- Mn2TeO6 in P42/mnm: DFT-PBEsol largest spin moment on one atom 2.890 μB
- GdGa₂AlO₆ in Cm: DFT-PBE largest spin moment on one atom 6.761 μB
- YNiAl₄ in Cmcm: DFT-PBE largest spin moment on one atom 0.000 μB
- Ba₂VTeO₆ in R-3m: PBE+U largest spin moment on one atom 2.640 μB
- calcite-type NiCO₃: LDA+U largest spin moment on one atom 1.760 μB [experimental value: ordered moment 1.9 μB (for Ni, at 4.5 K, by neutron diffraction, on a powder)]
- α′-NaV₂O₅, relaxed from the Pmn2_1 phase: DFT (r2SCAN) largest spin moment on one atom 0.581 μB, energy relative to the Cmcm structure -39.99 meV/atom
- AlFeP2S6, sheet: DFT-PBEsol largest spin moment on one atom 2.656 μB
- HfNbTi₂O₈ in Cmm2: hybrid DFT (HSE06) largest spin moment on one atom 0.541 μB